Computed values

RuCu₄Al₅ (Cm) by MGGAC -> average DOS within approximately ±0.4 eV of the Fermi level 0.307 states/eV per atom
V₃Cr₅C₄O₄ (Cm) by DFT (PBEsol) (remark: doubtful) -> average bond length from V to its 6 closest atoms 2.071 Å
Fe2NiB (Pnma), (100) surface, 7.9 Å film by r2SCAN meta-GGA (remark: doubtful: it includes the strain energy of another functional's geometry) -> surface energy 2.91 J/m^2
CrMn₂Al (P4/mmm), Ga replacing Al, 25% Ga by r2SCAN+rVV10 (remark: doubtful) -> average DOS within approximately ±0.4 eV of the Fermi level 0.655 states/eV per atom, DOS spin polarization near EF -35.52 %, total spin magnetic moment of the cell 16.55 μ_B, maximum local spin moment 3.676 μ_B
antiperovskite Cr₃PtN, Sn replacing Pt, 14.3% Sn by DFT (PBEsol) (remark: doubtful) -> average DOS within approximately ±0.4 eV of the Fermi level 1.086 states/eV per atom, DOS spin polarization near EF 0.60 %, maximum local spin moment 0.791 μ_B
TaRu₃Ge₂ (P4/mmm), (101) face, 11.4 Å film by r2SCAN+SOC -> WF 4.60 eV
C₃N (Cmmm) by HSE06+D3(BJ) (remark: doubtful: the k-mesh, or the interpolation on it, may be too coarse) -> computed max. energy gap near EF 0.272 eV, computed energy separation between the highest filled and lowest empty states 0.272 eV
ordered BeGeP₀.₅As₁.₅ (C2), Sn replacing Ge, 1 in 8 by r2SCAN meta-GGA -> unit-cell edge length a 12.04 Å, lattice parameter b 5.382 Å, unit cell dimension c 5.375 Å, average of the 4 shortest interatomic distances from the doping site 2.545 Å, relative change in volume per atom 1.623 %
Ru₄Co, thin (0001)-oriented layer, about 11 Å thick ({111} on the underlying cubic axes), with Ir for the outermost Ru by DFT-LDA (remark: doubtful) -> WF 5.56 eV
K₂Ag₂GeS₄ (Fddd), (001) face, 10.4 Å film by HSE06 hybrid DFT -> computed direct gap Eg,dir 3.251 eV
CaTaNO₂ (I4/mcm) by HSE06 hybrid DFT -> enthalpy of formation -2.44 eV per atom
HoAu₂ (I4/mmm) by MACE-MPA-0 (machine-learned potential) -> atomic volume 21.1 Å^3/atom [measured: volume = 20.15 Å³/atom (diffraction)]